{"formula": "tetragonal InGaSeTe", "sg": "P4₂/mcm", "xc": "PET-MAD-S 1.6 (machine-learned potential)", "volume [Å³ per atom]": 28.5}
{"formula": "rhombohedral LaAlO₃", "sg": "R3m", "xc": "DFT (r2SCAN)", "remark": "doubtful: it includes the strain energy of another functional's geometry", "formation energy [eV per atom]": -2.62, "measured": "La2Al2O6 (R-3c): formation enthalpy = -3588 kJ/mol, or -3.7185 eV/atom (298 K)"}
{"formula": "ZrTiSe2Te2", "case": "sheet", "xc": "DFT (r2SCAN)", "remark": "doubtful", "density of states within about 0.2 eV of the Fermi level [states/eV per atom]": 0.242}
{"formula": "Au2PbP2", "sg": "Cmcm", "xc": "DFT (PBE)", "density [g/cm³]": 10.18, "mean distance to the nearest neighbour [Å]": 2.422, "lattice constant a [Å]": 3.315, "lattice constant b [Å]": 11.53, "lattice constant c [Å]": 11.32, "mean distance from the P site to its 4 nearest neighbours [Å]": 2.297, "measured": "a = 3.236, b = 11.371, c = 11.218 Å (X-ray diffraction, on the paper's own axes)"}
{"formula": "cubic Ni₄GeS₈", "sg": "F4̄3m", "xc": "PET-OMat-S (machine-learned potential)", "remark": "without LO-TO splitting", "highest zone-center phonon frequency [cm⁻¹]": 322}
{"formula": "ScInN2", "sg": "R-3m", "case": "+0.5% biaxial strain in the (0001) plane", "xc": "DFT (PBE)", "strain normal to the (0001) plane [%]": -0.247}
{"formula": "trigonal HfZrAlN₃", "sg": "P3m1", "xc": "MACE-MPA-0 (machine-learned potential)", "volume [Å³ per atom]": 11.0}
{"formula": "tetragonal Ni₂ZnO₄", "sg": "I4₁/a", "case": "on the lattice of Cu2ZnO4", "xc": "DFT (PBEsol)", "density of states within about 0.4 eV of the Fermi level [states/eV per atom]": 0.405, "spin polarisation near the Fermi level [%]": 73.28, "largest spin moment on one atom [μB]": 0.734}
{"formula": "trigonal Au₅Pd₃Sn₈", "sg": "P3̄m1", "xc": "DFT (r2SCAN)", "density of states within about 0.4 eV of the Fermi level [states/eV per atom]": 0.347}
{"formula": "hexagonal TaSnS₂", "sg": "P6₃/mmc", "xc": "HSEsol", "calculated band gap [eV]": 0.00, "measured": "band gap = 0 eV (a metal, no gap)"}
{"formula": "monoclinic InGa₂BN₄", "sg": "Cm", "xc": "DFT (PBE)", "calculated band gap [eV]": 1.12}
{"formula": "YSc5GaN7", "sg": "Cm", "xc": "DFT (PBEsol)", "lattice constant a [Å]": 10.55, "lattice constant b [Å]": 3.179, "lattice constant c [Å]": 9.645, "density [g/cm³]": 4.979, "mean distance to the nearest neighbour [Å]": 2.187, "β of the conventional cell [°]": 96.75}